Simulation summary

formula & space group & experiment & theory & atomic volume [Å³ per atom] \\
\hline
La$_5$Bi$_4$Te & Immm, no. 71 & - & r2SCAN+rVV10 & 35.8 \\
BaSrGa$_4$O$_8$ & P$\bar{3}$1m, no. 162 & - & DFT (r2SCAN) & 14.6 \\
Ni$_{21}$Zn$_2$B$_{20}$ & I4/mmm, no. 139 & volume 8.63 Å³/atom (293 K, diffraction) & DFT (r2SCAN) & 8.4 \\
K$_3$Ag$_2$CdBr$_9$ & P$\bar{3}$m1, no. 164 & - & r2SCAN+rVV10 & 30.7 \\
Ba$_4$MgZn$_3$ & P4/mmm, no. 123 & - & DFT (r2SCAN) & 35.8 \\
MnAl$_2$I$_2$Cl$_6$ & C2/m, no. 12 & - & r2SCAN+U+rVV10 & 31.4 \\
Ni$_2$IrSe$_6$ & C2/m, no. 12 & - & r2SCAN+rVV10 & 18.7 \\
VPd2Pt6 & C2/m & - & DFT (r2SCAN) & 15.0 \\